- rhombohedral BaTiO3 (R3m), at 15 GPa: PBEsol cell volume per atom 11.7 Å^3/atom [experiment: BaTiO3 (R3m) at ambient pressure: volume 12.84 Å³/atom (diffraction)]
- In4BN4Sb (R3m), at 3 GPa: r²SCAN cell volume per atom 16.1 Å^3/atom
- Ta4W2Ti3 (No. 164): LDA cell volume per atom 16.3 Å^3/atom
- Mg2Ti2Au2AgZn (P-4m2): r²SCAN cell volume per atom 16.8 Å^3/atom